[GGA-PBE] hcp Ti: θD from the mean sound velocity = 366.6 K; vs expt.: Debye temperature 415 K (α, A3)
[PBE+D3] zinc-blende GaN (space group F4̄3m), with the lattice vectors of AlN (remark: without LO-TO splitting): ω_max(Γ) = 608 cm^-1; vs expt.: unstrained GaN (F-43m): highest zone-centre phonon 552 cm⁻¹